Computed values

TiHf2SiO8 (Pm, no. 6) by DFT-r2SCAN → volume 10.7 Å³ per atom
Mg2SnSiO6 (R3, no. 146) by DFT-PBEsol → CBM effective mass 0.35 mₑ
cubic diamond (carbon) by DFT-PBEsol → hole effective mass m_h* harmonically averaged over directions 0.341 mₑ [measured: hole mass 1.1 m_e (diamond, single crystal, 1e+16 carriers per cm³, 300 K, type IIb, p-type, optical)]
TiPdSi2 (Pmn21), -1% uniaxial strain along [001] by DFT-PBEsol → near-Fermi-level density of states (DOS, window half-width ≈ 0.2 eV) 0.426 states/eV per atom, E_strain 1.041 meV atom⁻¹, applied uniaxial stress (σ > 0 for tension) -2.226 GPa
HfPtVTe6 (P3m1, no. 156) by PBE+D3(BJ) → volume 25.9 Å³ per atom
potassium sodium niobate (R3m, no. 160), +1.2% shear strain between [0001] and [1-100] by HSE03 → computed E_g 3.53 eV
ordered W0.5Mo0.5 (Cmmm, no. 65), +3% shear strain between [100] and [001] by DFT-PBEsol → near-Fermi-level density of states (DOS, window half-width ≈ 0.2 eV) 0.542 states/eV per atom, E_strain 5.684 meV atom⁻¹, shear stress component 3.916 GPa
Ba2InNbO6 (P4/mmm) by DFT-r2SCAN (remark: doubtful) → hole effective mass m_h* harmonically averaged over directions 0.627 mₑ
KAu3S2 (C2/m, no. 12), +0.75% uniaxial strain along [001] by PBE0@PBE → computed minimum direct energy gap 2.878 eV
Pb2TiSnO6 (Fm-3m) by revPBE → CBM effective mass 0.31 mₑ
ZrPI, ultrathin sheet by DFT-r2SCAN (remark: doubtful) → VBM depth below vacuum 6.86 eV
Sr2HfSnO6 (Fm-3m, no. 225), on the lattice of Sr2HfGeO6 by DFT-r2SCAN → static dielectric constant 28.8
AlNbC2 (P6_3mc, no. 186), on the lattice of GaNbC2 by DFT-r2SCAN → computed E_g 0.77 eV
RbZr2PCl6 (P4/mmm, no. 123) by DFT-PBEsol → near-Fermi-level density of states (DOS, window half-width ≈ 0.2 eV) 1.223 states/eV per atom
perovskite barium stannate by DFT-PBE (remark: doubtful) → computed minimum direct energy gap 0.848 eV [measured: smallest direct gap 3.5 eV (single crystal, onset of direct absorption, approximate, ellipsometry)]
SnHf2SiO8 (Imm2) by DFT-PBEsol → CBM effective mass 0.38 mₑ
Li2NbOsO6 (R3, no. 146) by DFT-PBE → volume 10.6 Å³ per atom
zirconium nitride (P-6m2, no. 187), on the lattice of NbN by DFT-PBE → average nearest-neighbor distance 2.231 Å, ⟨d⟩ from the Zr site to its 6 NNs 2.231 Å
Ti4Fe2CN (P-3m1, no. 164) by DFT-PBEsol → E_form -0.71 eV per atom
ordered Ga0.75Al0.25N (Cm, no. 8), Cm order with 33% unlike pairs by r2SCAN+D3(BJ) → computed minimum direct energy gap 2.612 eV [measured: Ga0.75Al0.25N (alloy, P63mc): band gap 3.95 eV (film, 106 nm, 300 K, spectroscopic ellipsometry)]
Sn2ZrTiO6 (Pmm2, no. 25), +3% uniaxial strain along [010], other dimensions held by DFT-r2SCAN (remark: doubtful) → CBM effective mass 0.55 mₑ
In3Al2P2As3 (R3m, no. 160), on the lattice of In3Ga2P2As3 by DFT-r2SCAN → computed E_g 1.07 eV
lead zirconate (Amm2, no. 38) by DFT-PBEsol → lowest optical-branch frequency at the BZ center (negative for an imaginary mode) -70.88 cm-1
InGaN2 (P3m1), -3% biaxial strain in the (11-20) plane by revPBE+D3(BJ) → computed minimum direct energy gap 0.342 eV [measured: In0.5Ga0.5N (alloy, wurtzite, P63mc): band gap 1.75 eV (film, 295 K, optical absorption)]